r²SCAN+rVV10 predicts that CsCu2TaSe4 (Ama2, no. 40) has an average volume per atom of 27.1 Å³ per atom.
r²SCAN gives Li2CdZnP2 (R3m) an average volume per atom of 17.2 Å³ per atom.
r²SCAN+rVV10 gives Tl2HgGeSe4 (I-42m) an average volume per atom of 27.0 Å³ per atom.
HSE06 gives RbInO2 (R-3m) an average volume per atom of 15.5 Å³ per atom.
r²SCAN+rVV10 predicts that TlLaSe2 (R-3m, no. 166) has an average volume per atom of 31.8 Å³ per atom.
r²SCAN predicts that Cs2LiLuI6 (Fm-3m, no. 225) has an average volume per atom of 42.5 Å³ per atom.
r²SCAN+rVV10 predicts that Cs2AgYBr6 (Fm-3m, no. 225) has an average volume per atom of 34.7 Å³ per atom.
r²SCAN gives cubic K2LiAlF6 an average volume per atom of 11.9 Å³ per atom. Measurements on it find a volume of 12.06 Å³/atom (diffraction).